DFT results

[PBEsol] Au3NbTe4 in P-42m: volume = 27.0 Å³/atom
[rev-vdW-DF2] trigonal GeP2O6F2 in P-3, trigonal, keeping the SnP2O6F2 lattice: mean electron mass = 0.86 m_e
[WC] orthorhombic Mg5Ag6Pb in Immm, orthorhombic: calculated band gap = 0.00 eV
[PBEsol] triclinic Mg3Zn3S5Se in P1, triclinic, +2.4% uniaxial strain parallel to [100]: calculated band gap = 2.43 eV
[r2SCAN] orthorhombic ScO3 in Cmcm, orthorhombic: volume = 9.9 Å³/atom
[GFN1-xTB (tight binding)] monoclinic ordered Ge0.75Si0.25 in P2_1/m, monoclinic, -2% biaxial strain parallel to (001) (remark: without LO-TO splitting): top optical phonon = 446 cm-1
[r2SCAN+rVV10] orthorhombic HfV2N in Cmmm, orthorhombic, keeping the HfTi2N lattice: density of states within about 0.2 eV of the Fermi level = 0.777 states/eV per atom, mean Fermi velocity = 2.712 10⁵ m/s, spin polarisation near the Fermi level = 15.33 %, largest spin moment on one atom = 0.499 μB
[optB88-vdW] orthorhombic Co2Ni3Al3 in Amm2, orthorhombic, at 10 GPa: density of states within about 0.2 eV of the Fermi level = 0.672 states/eV per atom, spin polarisation near the Fermi level = -44.80 %, largest spin moment on one atom = 0.594 μB
[BEEF-vdW] beta-WB in Cmcm, -1.6% uniaxial strain along [010]: volume = 10.5 Å³/atom; vs measured: unstrained WB (I41/amd): volume 10.27 Å³/atom (diffraction)
[r2SCAN] HfMn3Zn8 in P3m1: density of states within about 0.4 eV of the Fermi level = 0.483 states/eV per atom, spin polarisation near the Fermi level = -42.68 %, largest spin moment on one atom = 4.059 μB
[HSE06+D3] monoclinic C20H18 in C2, monoclinic, +3.6% biaxial strain parallel to (001): lattice constant a = 12.39 Å, lattice constant b = 4.732 Å, lattice constant c = 12.88 Å, density = 1.228 g/cm³, mean distance to the nearest neighbour = 1.116 Å, shortest distance from C to its first shell of neighbours = 1.083 Å; vs measured: C20H18 (C2): a = 12.057, b = 4.742, c = 13.08 Å (single crystal, 130 K, single-crystal X-ray diffraction, on the paper's own axes)
[MACE-MPA-0 (machine-learned potential)] tetragonal Zn2GePbAs4 in I-42m, tetragonal: shear modulus (Hill average) = 21.03 GPa, Young's modulus (Hill average) = 55.92 GPa, elastic constant C11 = 70.25 GPa, elastic constant C12 = 45.10 GPa, elastic constant C13 = 45.90 GPa, elastic constant C33 = 79.24 GPa